First-principles data

Hf2ZrGa3Al6 in #69, (001) in-plane biaxial strain of +1.6%, no out-of-plane cell relaxation
functional: DFT (PBEsol)
calculated band gap: 0.00 eV

MoCo in #123, +1% (001) biaxial strain
functional: DFT-LDA
density of states within about 0.2 eV of the Fermi level: 0.674 states/eV per atom
mean Fermi velocity: 5.020 10⁵ m/s
energy relative to the unstrained cell: 3.881 meV/atom
mean in-plane stress, positive in tension: 5.041 GPa

Cs2KAt3 in #164, lattice parameters set to Rb2KAt3 values
functional: DFT (r2SCAN)
static dielectric constant: 4.7

ZrPd2Al in Fm-3m, on the lattice of ZrPd2In
functional: hybrid DFT (HSE06)
remark: without LO-TO splitting
highest zone-center phonon frequency: 204 cm⁻¹

GeSiO4 in #65
functional: DFT (r2SCAN)
calculated band gap: 4.06 eV

Ca3MgCu2 in #123, +1% (100) biaxial strain
functional: DFT (PBEsol)
density of states within about 0.2 eV of the Fermi level: 0.827 states/eV per atom
energy relative to the unstrained cell: 0.963 meV/atom
mean in-plane stress, positive in tension: 0.605 GPa

AgRb2GaF6 in #164
functional: PET-MAD-S 1.6 (machine-learned potential)
elastic constant C44: 3.86 GPa
Poisson's ratio (Hill average): 0.299
longitudinal speed of sound in a polycrystal: 2.881 km/s
transverse speed of sound in a polycrystal: 1.544 km/s
elastic Debye temperature: 194.1 K

Na2BaSiTe4 in #121
functional: BLYP
remark: doubtful
mean electronic relative permittivity: 5.844
long-wavelength refractive index (mean over directions): 2.417

Ti3Fe6In2Ga in #71
functional: DFT (r2SCAN)
remark: doubtful
bulk modulus: 117 GPa

In3AlN3As in P3m1
functional: DFT (PBEsol)
remark: without LO-TO splitting
highest zone-center phonon frequency: 680 cm⁻¹

Ca6SeTe3S2 in C2
functional: PET-OMAD-S (machine-learned potential)
bulk modulus: 45 GPa

BaAg2GaGe in #107
functional: DFT (PBEsol)
lowest optical phonon at the zone centre (negative if imaginary): 41.52 cm⁻¹

Ni5InTe in #123
functional: OFR2
density of states within about 0.2 eV of the Fermi level: 0.589 states/eV per atom

CaCu4In in #216
functional: hybrid DFT (HSE06)
volume: 16.1 Å³ per atom

Ru2Ni2GeSi in P4mm
functional: hybrid DFT (HSE06)
net magnetic moment: 0.61 μB per atom

TiNbRu3Ga in #38, [001] axis strained uniaxially by +1.5%
functional: PET-OMat-S (machine-learned potential)
volume: 15.0 Å³ per atom

VRu2 in #71
functional: PBEsol+DMFT
largest lasting moment of a d shell in the paramagnet: 0.318 μB
largest instantaneous moment of a d shell: 1.861 μB
mass enhancement of the quasiparticles: 1.268

FeIr4 in #87
functional: HISS
remark: not the ground state
net magnetic moment: 0.84 μB per atom

chalcopyrite MgSiP2, [110] axis strained uniaxially by -1%
functional: DD-r2SCANH
calculated band gap: 2.28 eV
experiment: unstrained MgSiP2 (I-42d): band gap 2.2 eV

HfTaAl2 in #123
functional: PET-OMat-S (machine-learned potential)
remark: without LO-TO splitting
highest zone-center phonon frequency: 318 cm⁻¹

PdNiGa in P4/nmm
functional: DFT-LDA
formation energy: -0.49 eV per atom

Al5C3N in #186, (10-10) in-plane biaxial strain of +3%, no out-of-plane cell relaxation
functional: DFT (r2SCAN)
energy relative to the unstrained cell: 25.73 meV/atom
mean in-plane stress, positive in tension: 11.41 GPa

RbCaSbI6 in #149
functional: hybrid DFT (HSE06)
calculated smallest direct gap: 3.277 eV

InAlSb2 in #160, [11-20] axis strained uniaxially by +0.8%
functional: hybrid DFT (HSE06)
remark: without LO-TO splitting
highest zone-center phonon frequency: 322 cm⁻¹